3R-copper gallium oxide, +1% biaxial strain parallel to (10-10) by DFT (r2SCAN) -> V/N 11.0 Å^3/atom [measured: unstrained CuGaO2 (R-3m): volume = 11.32 Å³/atom (diffraction)]
Co3Ni (No. 221), at 4.5 gigapascals by DFT (LDA) -> V/N 9.9 Å^3/atom
La2CuAl3 (P3m1) by MACE-MPA-0 (machine-learned potential) -> V/N 23.3 Å^3/atom
Zn6HfO8 (No. 225) by hybrid DFT (HSE06) -> V/N 10.8 Å^3/atom
cubic antiperovskite Ca3GeO by hybrid DFT (HSE06) -> V/N 21.0 Å^3/atom [measured: volume = 21.14 Å³/atom (diffraction)]
In3N2As (P3m1) by OFR2 -> V/N 19.1 Å^3/atom
Be2ZnSe3 (Cc), +1.2% biaxial strain in the (001) plane by PET-OMat-S (machine-learned potential) -> V/N 19.6 Å^3/atom
CaCuAl (No. 189) by DFT (r2SCAN) -> V/N 19.8 Å^3/atom
Li2ScRhO4 (No. 10) by optB88-vdW -> V/N 9.8 Å^3/atom
Nb5Ge (No. 65) by DFT-PBEsol -> V/N 17.0 Å^3/atom
ordered Ba0.5Sr0.25Ca0.25CO3 (No. 6) by mBEEF -> V/N 14.5 Å^3/atom
ordered TiGa0.5Al0.5 (No. 225) by DFT (r2SCAN) -> V/N 15.8 Å^3/atom